| compound | symmetry | system | experimental value | method | remark | result |
|---|---|---|---|---|---|---|
| orthorhombic TcZr2 | Cmcm | (001) facet | - | r2SCAN meta-GGA | on (001), next to Zr | energy of H2's fragments side by side in r2SCAN -2.12 eV |
| monoclinic Zn16CdMg7S24 | Pm | (010) facet | - | r2SCAN meta-GGA | - | surface energy 0.5 J/m² |
| tetragonal BeZn3Te4 | I-42m | (110) facet, against: water | - | HSE06, as a correction to r2SCAN+rVV10 | - | ionisation energy by HSE06 5.64 eV; electron affinity by HSE06 2.85 eV |
| monoclinic HfSi2O6 | C2/c | Al-for-Si substitution (Al_Si) | - | the study of a defect (r2SCAN, against HSE06's band edges, with one trapped carrier's self-interaction removed) | - | defect's formation energy in mid-gap, under the growth that favours it 0.04 eV |
| Bi17In6SbO36 | P1 | (101) surface | - | r2SCAN meta-GGA | - | surface energy 0.4 J/m² |
| hexagonal Ni12Sc2P7 | P-6 | - | - | r2SCAN meta-GGA | - | shear modulus 74 GPa; Young's modulus 198 GPa |
| monoclinic Pd3Te4 | C2/m | - | - | r2SCAN+rVV10 | - | bulk modulus 85 GPa |
| Sc2N | Fd-3m | - | - | r2SCAN meta-GGA | - | shear modulus 66 GPa; Young's modulus 165 GPa |
| Pd6CuGa2 | P42/mnm | - | - | r2SCAN meta-GGA | - | bulk modulus 176 GPa |
| monoclinic Y2O4 | C2/m | start: r²SCAN | - | GW (G₀W₀@r2SCAN) | - | theoretical band gap 6.4 eV |
| monoclinic Cu31Ba16TlO32 | C2/m | (001) facet | - | r2SCAN meta-GGA | may be polar | surface energy 0.8 J/m² |
| tetragonal AlInCu2S4 | I-4 | - | - | an optimally tuned hybrid (PBE-based) | - | tuned share of exact exchange at short range 25.0 %; spread of the Wannier function that it's tuned on 3.82 Å² |
| rhombohedral cadmium(II) chloride (CdCl2) | R-3m | - | - | a hybrid's calculation of manganese's light (HSE06 ΔSCF on r2SCAN+U's structure, scaled to measurement) | - | energy of Mn²⁺'s emission 1.886 eV |
| tetragonal HgMgSi2P4 | I-4 | - | - | r2SCAN meta-GGA | - | theoretical band gap 1.8 eV |
| rhombohedral antimony tritelluride | R-3m | - | - | r2SCAN+D4 | - | exfoliation energy 16.5 meV/Å²; depth of a free layer's highest filled level below the vacuum's 5.085 eV; net moment of a free layer 0 μB per nm²; theoretical excess of a free layer's least direct gap over its band gap 0.03 eV; theoretical excess of a free layer's band gap over the crystal's 0.56 eV |
| trigonal VTi4Si3 | P-31m | (0001) facet, slab: large | - | the study of adsorption in BEEF-vdW (on RPBE's structures) | - | spread of the adsorption energy of H over BEEF-vdW's ensemble 0.09 eV; spread of the adsorption energy of OH over BEEF-vdW's ensemble 0.29 eV; spread of the adsorption energy of H less that of OH over BEEF-vdW's ensemble 0.22 eV |
| hexagonal lithium niobite (LiNbO2) | P63/mmc | - | volume = 9.66 Å³/atom (diffraction) | HSE06 hybrid DFT | - | volume 9 Å³ per atom |
| monoclinic P2Te2O9 | Cc | (010) facet | - | DD-RSH-CAM, as a correction to r2SCAN | a learned potential puts a cut that couldn't be used 0.10 J/m² lower | electron affinity by DD-RSH-CAM 3.43 eV; ionisation energy by DD-RSH-CAM at the most stable face 9.97 eV |
| monoclinic NiCd7Hg8O16 | C2/m | (120) facet | - | r2SCAN meta-GGA | - | surface energy 0.4 J/m² |
| trigonal Ga2Pt2Mg | P-3m1 | - | - | r2SCAN meta-GGA | - | magnetic moment 0.0 μB per atom |
| rhombohedral barium orthoarsenate (Ba3(AsO4)2) | R-3m | - | - | r2SCAN+rVV10 | - | shear modulus 40 GPa; Young's modulus 103 GPa |
| NiPd3Sb2 | Cmc21 | - | - | r2SCAN meta-GGA | - | magnetic moment 0.0 μB per atom |
| orthorhombic Hf4LaN6 | Cmcm | (130) facet, slab: large | - | r2SCAN meta-GGA | - | adsorption energy of H by r2SCAN -0.543 eV |
| monoclinic HgMg11La | C2/m | H interstitial defect (H_i) | - | r2SCAN meta-GGA | - | binding energy of one added H atom 0.22 eV; volume that one added H atom takes up 1.2 Å³; change of the cell's net moment with one H atom added 0.00 μB |